Computed values

- trigonal BaTlSiH in P3m1: DFT (PBE) mean atomic volume 24 Å³ per atom
- Cd4HgS5 in I-4m2: TPSS mean atomic volume 26 Å³ per atom
- Sn6S3SeTe2 in C2/m: DFT-LDA mean atomic volume 26 Å³ per atom
- tetragonal ordered Ga0.125Al0.875As in P-4m2, under biaxial strain of +2% in the (001) plane: DFT (PBE) mean atomic volume 24 Å³ per atom
- ScYAl2O6 in P4/mmm: MACE-MPA-0 (machine-learned potential) mean atomic volume 10 Å³ per atom
- AgLiCl2 in R-3m, +0.5% uniaxial strain along [0001]: MACE-MPA-0+D3(BJ) (machine-learned potential) mean atomic volume 19 Å³ per atom
- hexagonal HoFeIr2C2 in P-62m: DFT (PBE) mean atomic volume 12 Å³ per atom
- tetragonal W2MoO9 in P4/mmm: r2SCAN meta-GGA mean atomic volume 14 Å³ per atom
- rhombohedral Ti2RuFeO6 in R3: DFT (PBEsol) mean atomic volume 10 Å³ per atom
- ferroelectric orthorhombic ZrO2, under biaxial strain of -0.5% in the (001) plane: DFT (PBEsol) mean atomic volume 11 Å³ per atom; vs experiment: unstrained ZrO2 (Pca21): volume 11.28 Å³/atom (diffraction)
- In4AsP3 in P-43m: PBE+D3(BJ) mean atomic volume 27 Å³ per atom
- rhombohedral ordered Na0.5Li0.5Ta0.5Nb0.5O3 in R3: SevenNet-l3i5 (machine-learned potential) mean atomic volume 12 Å³ per atom
- hexagonal SiCO4 in P63mc: DFT (PBEsol) mean atomic volume 13 Å³ per atom
- orthorhombic Ba2CuNi2O5 in Cmmm: PBE+U mean atomic volume 15 Å³ per atom
- Cu3Te2 in P4mm, +1.5% biaxial strain in the (001) plane: PET-OMat-S (machine-learned potential) mean atomic volume 20 Å³ per atom
- LiI in P63/mmc: PET-OMAD-S (machine-learned potential) mean atomic volume 25 Å³ per atom; vs experiment: LiI (Fm-3m): volume 27.00 Å³/atom (diffraction)